GeSc2Se2Te2 (I-4m2) / PBE / V/N 26.3 Å3/atom
AuPAsCl (R3m) / PBEsol / V/N 21.6 Å3/atom
In2AsAlN4 (I-4, no. 82) / PBEsol / V/N 14.0 Å3/atom
HgZn3S4 (P-4m2, no. 115), ε_biax = -1.2% in the (001) plane / PBEsol / V/N 20.4 Å3/atom
Fe2Si (P6_3/mmc, no. 194) / PBE / V/N 11.4 Å3/atom
GaAlP2 (R3m, no. 160), ε_biax = +2% in the (11-20) plane / GFN1-xTB (tight binding) / V/N 22.6 Å3/atom
Ba3ZrTi2O9 (Pmm2, no. 25), uniaxial strain ∥ [001]: -1% / rigid-ion Morse (force field) (remark: doubtful) / V/N 13.5 Å3/atom
TiHfCN (P4/mmm) / optB88-vdW / V/N 11.1 Å3/atom
rock-salt TiN (Fm-3m), at 6 GPa / MEAM (force field) / V/N 9.3 Å3/atom [experiment: TiN (Fm-3m) at ambient pressure: volume 9.49 Å³/atom (diffraction)]
SiPt (I-4m2) / MACE-MPA-0 (machine-learned potential) / V/N 15.6 Å3/atom [experiment: SiPt (Pnma): volume 14.95 Å³/atom (diffraction)]
Sc3Tl (Pm-3m, no. 221) / SevenNet-l3i5 (machine-learned potential) / V/N 23.2 Å3/atom
Re3P2S3 (P-62m) / PBE / V/N 15.1 Å3/atom